Simulation summary

Compound & Symmetry & System & Method & Remark & Computed bandgap energy [eV] & measured \\
\hline
orthorhombic GeS$_2$ & Fdd2, No. 43 & - & vdW-DF3-opt2 & - & 2.15 & GeS2 (amorphous): optical gap 3.15 eV \\
In$_3$CuK$_2$Se$_6$ & C2/c, No. 15 & lattice parameters and atomic positions from r2SCAN+rVV10 & DD-r²SCANH with spin-orbit coupling & - & 2.18 & - \\
BiCu3S3 & P212121 & on the r2SCAN structure & DD-RSH-CAM with spin-orbit coupling & - & 1.67 & optical gap 1.45 eV (approximate value) \\
ZnTmCsTe$_3$ & Cmcm, No. 63 & lattice parameters and atomic positions from r2SCAN+rVV10 & B3LYP & 4f levels left out & 2.52 & - \\
InHg$_7$S$_6$Cl$_5$ & P$\bar{1}$, No. 2 & - & PBE0 & - & 3.26 & InHg7S6Cl5 (triclinic): band gap 2.54 eV \\
tetragonal TiBaO$_3$ & P4mm, No. 99 & - & HSE06+D3 & - & 3.39 & band gap 3.25 eV \\
cubic SrF2 & Fm-3m & on the r2SCAN structure & QSGW & - & 13.42 & - \\
CrSc$_3$O$_6$ & R$\bar{3}$, No. 148 & - & r²SCANh & - & 4.43 & - \\
KAg11V4O16 & Pbca & on the r2SCAN structure & r²SCANh & - & 1.91 & - \\
2MC-Sb$_5$O$_7$I & - & - & r²SCAN+rVV10, corrected for spin-orbit coupling & - & 2.80 & optical gap 3.3 eV (2MC, single crystal, 298 K, optical absorption edge) \\
KF & Fm-3m & on the r2SCAN structure & HSE & - & 8.25 & band gap 11.0 eV (rock-salt, approximate) \\
MnPSe$_3$ & R$\bar{3}$, No. 148 & lattice parameters and atomic positions from r2SCAN+rVV10 & G₀W₀@HSE06 & - & 3.00 & band gap 2.29 eV (295 K, optical transmission) \\